A sheet of CoSI (C2/m) (2 layers) was studied in rev-vdW-DF2, where its theoretical energy gap equals 0.31 eV. a tetragonal YRh2Zn4(100) slab (P42/mnm) (3.7 Å slab) was studied in HSE06, where its theoretical energy gap equals 0.00 eV. trigonal VWAl (P3m1) was studied in PBEsol+DMFT, where its theoretical energy gap equals 0.00 eV. Within MS-PBEl, monoclinic ordered HfS0.5Se1.5 (P2/m) is found to have a theoretical energy gap of 0.67 eV. In experiments on HfS0.5Se1.5 (alloy, P-3m1), the band gap is 1.35 eV (300 K, optical absorption edge). a hexagonal Ca2RuGa3(10-10) slab (P63/mmc) (14.2 Å slab) was studied in PBEsol, where its theoretical energy gap equals 0.00 eV. The (110) surface of TiRhCoZn (F-43m) (10.4 Å film) was studied in HISS, where its theoretical energy gap equals 0.00 eV. a trigonal In2Se(11-20) slab (P-3m1) (8.1 Å slab) was studied in r²SCAN, where its theoretical energy gap equals 0.00 eV. a monoclinic NiCu(001) slab (C2/m) (17.0 Å slab) was studied in r²SCAN, where its theoretical energy gap equals 0.00 eV. Within HSE06, a slab cut parallel to the (110) plane of MnPtCuAl (ca. 11 Å thick) is found to have a theoretical energy gap of 0.00 eV. orthorhombic Cu2SiS2Se (Imm2) was studied in PBEsol+D3(BJ), where its theoretical energy gap equals 0.31 eV. hexagonal RuAl6Si2 (P-62m) was studied in HSE06, where its theoretical energy gap equals 0.00 eV. an orthorhombic ordered Mg0.5Hg0.5Te(100) slab (Pmn21) (11.5 Å slab) was studied in r²SCAN, where its theoretical energy gap equals 1.64 eV.